DFT results

HSE06 hybrid DFT gives SnGe2SiSe8 (space group P-4) (+1% biaxial strain in the (100) plane) a V/N of 30 Å³/atom.

r2SCAN meta-GGA predicts that SrMg2Ag4 (space group I4/mmm) (+1% uniaxial strain along [110]) (remark: doubtful) has a density of states within about 0.2 eV of the Fermi energy of 0.327 states/eV per atom.

r2SCAN+D3(BJ) predicts that triclinic C7H6N4S (space group P-1, No. 2) (at 0.5 GPa) has a minimum optical phonon frequency ω_min at the Γ point (imaginary modes negative) of 53.74 1/cm.

DFT-LDA predicts that rhombohedral HfNb4C5 (space group R-3m, No. 166) has a density of states within about 0.2 eV of the Fermi energy of 0.285 states/eV per atom.

r2SCAN meta-GGA gives trigonal CsMnFeCl6 (space group P-31m, No. 162) a mass per unit volume of 2.738 g/cc, an average nearest-neighbor distance of 2.552 Å, an a of 6.380 Å and a c-axis lattice parameter of 15.70 Å.

LDA+U predicts that tetragonal VPO5 (space group P4/nmm, No. 129) (started as P4/n) has a relative total energy (P4/nmm phase taken as zero) of 0.00 meV atom⁻¹.

GGA-PBEsol predicts that trigonal Pb5Si10C (space group P3m1, No. 156) has a ΔEf of 0.4 eV per atom.

SevenNet-0 (machine-learned potential) predicts that cubic SiP2 has a V/N of 16 Å³/atom. Experiment gives SiP2 (Pa-3) a volume of 15.36 Å³/atom (diffraction).

HSE06+D3 gives orthorhombic SO2 (space group Aea2, No. 41) a calculated direct band gap of 5.176 eV and a median of the optical transition energies of 11.68 eV.

rev-vdW-DF2 gives tetragonal Sb3S3O2 (space group I4/mmm, No. 139) (-1.5% biaxial strain in the (001) plane) an E(ε) − E(0) of 6.019 meV atom⁻¹ and a mean in-plane stress (negative in compression) of -3.268 GPa.

r2SCAN-L gives tetragonal FeCo2PtN (space group P4/mmm, No. 123) (-1% biaxial strain in the (001) plane) a magnetic moment of 1.2 Bohr magnetons per atom.

GGA-PBEsol gives tetragonal Sc2Rh4CdAl (space group P4/mmm, No. 123) a bulk modulus B0 of 170 GPa.

MACE-MPA-0+D3(BJ) (machine-learned potential) predicts that CdSn3O4 (space group I4mm) (remark: without LO-TO splitting) has a highest optical phonon frequency at Γ of 475 1/cm.

vdW-DF2 gives tetragonal ScNb4Fe5 (space group P4/mmm, No. 123) a density of states within about 0.2 eV of the Fermi energy of 0.853 states/eV per atom, a DOS spin polarization near EF of 59.34 % and a maximum local spin moment of 1.095 Bohr magnetons.

MACE-MPA-0 (machine-learned potential) gives tetragonal Ru2NiGe2 (space group I4mm, No. 107) a V/N of 13 Å³/atom.

GGA-PBEsol predicts that Hg2Sn2S3Te (space group Cm) has a mass per unit volume of 7.363 g/cc, an average nearest-neighbor distance of 2.643 Å, an a of 13.68 Å, a lattice parameter b of 4.103 Å, a c-axis lattice parameter of 7.084 Å and a cell angle beta (conventional cell) of 102.0 deg.